B2 nickel monoaluminide [Pm-3m] by GGA-PBE (remark: without LO-TO splitting) -> highest zone-center phonon frequency 290 cm-1
W3Nb4 [R-3m] by PET-OMat-S (machine-learned potential) (remark: without LO-TO splitting) -> highest zone-center phonon frequency 216 cm-1
γ-InSe [R3m] by SevenNet-0+D3(BJ) (machine-learned potential) (remark: without LO-TO splitting) -> highest zone-center phonon frequency 235 cm-1; vs measured: highest zone-centre phonon 227 cm⁻¹ (gamma (layered), Raman)
Y2O3 (yttrium oxide) [R-3c], +1.5% biaxial (0001) strain at constant perpendicular cell length by GGA-PBE (remark: without LO-TO splitting) -> highest zone-center phonon frequency 541 cm-1; vs measured: unstrained Y2O3 (Ia-3): highest zone-centre phonon 592 cm⁻¹ (powder, Raman)
AgCu3O2 [R-3m] by GGA-PBEsol (remark: without LO-TO splitting) -> highest zone-center phonon frequency 626 cm-1
CoIr2NiAl4 [I4mm] by SevenNet-l3i5 (machine-learned potential) (remark: doubtful: it relaxed to a cell whose proportions differ from the given one's by over 8%; without LO-TO splitting) -> highest zone-center phonon frequency 369 cm-1
ScSbSe3 [Pnma] by PET-OMat-S+D3(BJ) (machine-learned potential) (remark: without LO-TO splitting) -> highest zone-center phonon frequency 254 cm-1
Zr2CN [P4/mmm], uniaxially strained by +1.5% along [100] by PET-MAD-S 1.6 (machine-learned potential) (remark: without LO-TO splitting) -> highest zone-center phonon frequency 482 cm-1
Pb2ZrSnO6 [I4mm] by SevenNet-l3i5 (machine-learned potential) (remark: without LO-TO splitting) -> highest zone-center phonon frequency 746 cm-1
B1 lithium chloride, -1% (001) biaxial strain by GGA-PBEsol (remark: without LO-TO splitting) -> highest zone-center phonon frequency 228 cm-1; vs measured: LiCl (Fm-3m): highest zone-centre phonon 201 cm⁻¹ (film, far-infrared transmission)
SrSn2As2 [R-3m], +1.6% (0001) biaxial strain by r²SCAN (remark: without LO-TO splitting) -> highest zone-center phonon frequency 187 cm-1
rutile germanium dioxide, at 9 gigapascals by GGA-PBEsol (remark: without LO-TO splitting) -> highest zone-center phonon frequency 864 cm-1; vs measured: GeO2 (rutile, P42/mnm) at ambient pressure: highest zone-centre phonon 870 cm⁻¹ (single crystal, B2g, Raman)